First-principles data

Sr2MnTeO6 in I4/m | r²SCAN (remark: not the ground state) | net magnetic moment: 0.50 μB per atom
tetragonal Co₄NiPdY₆ in I4/mmm, No. 139, +1.2% [100] uniaxial strain | HSE06 | net magnetic moment: 0.19 μB per atom
tetragonal La₆MnN₂Zn in I4/mmm, No. 139 | PBEsol+SOC | net magnetic moment: 0.34 μB per atom
tetragonal Co₂Sb₂Zr in I4/mmm, No. 139 | HSE06 | net magnetic moment: 0.36 μB per atom
Co4Rh in I4/m, +1% biaxial strain in the (001) plane | WC | net magnetic moment: 1.53 μB per atom
orthorhombic Co₅Pt in Cmmm, No. 65 | PBEsol | net magnetic moment: 1.44 μB per atom
VSe2 in R-3m | HSE06+D3(BJ) | net magnetic moment: 0.37 μB per atom
cubic Gd₃OSc in Pm3̄m, No. 221, P = 6 GPa | WC (remark: not the ground state) | net magnetic moment: 4.28 μB per atom
orthorhombic Eu₂Pd₃ in Immm, No. 71 | r²SCAN | net magnetic moment: 2.79 μB per atom
tetragonal FeRuSc₂ in P4/mmm, No. 123 | PBEsol+SOC | net magnetic moment: 0.29 μB per atom
cubic CoGaMn₂ in F4̄3m, No. 216, (001) biaxial strain, ε = +2.4% | mBEEF | net magnetic moment: 2.01 μB per atom [expt.: CoGaMn2 (F-43m): net moment 0.512 μB/atom (at 2 K, by magnetometry, on a single crystal)]
V3Al in Pm-3n, +1.5% uniaxial strain along [110] | mBEEF (remark: doubtful: the cell isn't fully relaxed) | net magnetic moment: 0.42 μB per atom
orthorhombic CrPt₄V in Pmmm, No. 47, +1.5% [010] uniaxial strain | PBEsol | net magnetic moment: 0.12 μB per atom
orthorhombic MnTe (manganese telluride) in Cmc2₁, No. 36, (100) biaxial strain, ε = +2.4% | HSE06 | net magnetic moment: 0.00 μB per atom
CrTiSi3C5 in P3m1, +1% biaxial strain in the (0001) plane, other dimensions held | PBEsol | net magnetic moment: 0.20 μB per atom
tetragonal FeIr₂Ta in I4̄m2, No. 119, at the lattice parameters of CrFeIr₂ | HSE06 | net magnetic moment: 0.86 μB per atom
CeZrPd2Sb2 in C2/m, +3% uniaxial strain along [11-20], other dimensions held | HSE06 | net magnetic moment: 0.02 μB per atom
cubic NbNi₃ in Pm3̄m, No. 221 | MS1 | net magnetic moment: 0.22 μB per atom
orthorhombic B₂FeNi₃ in Fmm2, No. 42 | r2SCAN-L (remark: not the ground state) | net magnetic moment: 0.43 μB per atom
tetragonal CoIn₂Sc₃ in P4/mmm, No. 123, (110) biaxial strain, ε = -1.2% | LDA | net magnetic moment: 0.00 μB per atom
Mn3Fe2NiAl6 in Cmmm | LDA | net magnetic moment: 0.48 μB per atom
cubic Ni₂Si (dinickel silicide) in Fm3̄m, No. 225, at the lattice parameters of Ir₂Si | HSEsol | net magnetic moment: 0.00 μB per atom
NdOs2Al2B in P4/mmm | PBEsol (remark: doubtful) | net magnetic moment: 0.55 μB per atom
trigonal Ca₂FeO₃ in P3̄m1, No. 164 | ωB97X | net magnetic moment: 0.67 μB per atom
tetragonal GaNi₈ in I4/mmm, No. 139 | r2SCAN+rVV10 | net magnetic moment: 0.47 μB per atom
tetragonal Ni₈Sn in I4/mmm, No. 139, under biaxial strain of +3% in the (001) plane, other dimensions fixed | r²SCAN | net magnetic moment: 0.49 μB per atom
AuCrO2 in P63/mmc | r2SCAN+SOC (remark: not the ground state) | net magnetic moment: 0.75 μB per atom
L12 Fe₃Ga in Pm3̄m, No. 221, (001) biaxial strain, ε = +2% | HSE03 | net magnetic moment: 2.12 μB per atom
orthorhombic Ag₂Au₃Ni₃ in Fmm2, No. 42 | AM05 (remark: doubtful) | net magnetic moment: 0.11 μB per atom
BaMn2Bi2 in I4/mmm | PBEsol | net magnetic moment: 0.00 μB per atom
triclinic CuF₆Sn in P1̄, No. 2, -3% [010] uniaxial strain | HSE06 | net magnetic moment: 0.12 μB per atom
TiNbMoCo in F-43m | r²SCAN | net magnetic moment: 0.10 μB per atom